formula, space group, system, method, remark, result, measured
SnZr2MoS8, C2/m, "neutral Sn-on-Zr antisite, 24-atom cell", r2SCAN meta-GGA, -, average outward breathing displacement of the defect's nearest neighbours 0.011 Å; maximum displacement of a host atom from its unrelaxed position 0.230 Å, -
InTl4Br5, "I4/m, #87", "(110) surface, 7.3 Å thick", r2SCAN+SOC, -, electron affinity 2.90 eV, -
ordered BaZr0.5Ti0.5O3, "Fm-3m, #225", "point defect La_Zr, substituted fraction x = 1/4", HSE06 hybrid DFT, -, theoretical largest energy gap near the Fermi level 3.369 eV; theoretical energy separation between the highest filled and lowest empty states 0.000 eV; largest local spin magnetic moment μ_spin 0.173 Bohr magnetons, "undoped BaZr0.5Ti0.5O3 (alloy, Pm-3m): band gap = 3.3 eV (diffuse reflectance)"
BaY4In5, P4/mmm, -, PET-MAD-S 1.6 (machine-learned potential), without LO-TO splitting, ω_max(Γ) 139 1/cm, -
AlTiN2, "I-42d, #122", "neutral point defect Vac_Al, 32-atom cell, μi = μi(pure element)", r2SCAN meta-GGA, -, E_f 1.72 eV, -
NbSiC2, "Pmn21, #31", "(100) surface, 6.3 Å thick", DFT (PBEsol), -, ionization potential 4.26 eV, -
MnBaS2O8, "P321, #150", "neutral point defect Li_i, 36-atom cell, μi = μi(pure element)", r2SCAN meta-GGA, -, E_f 0.93 eV, -
YPdTl, P31m, "Au substituting for Tl, 1 in 9", MACE-MPA-0 (machine-learned potential), -, substitutional energy -0.51 eV, -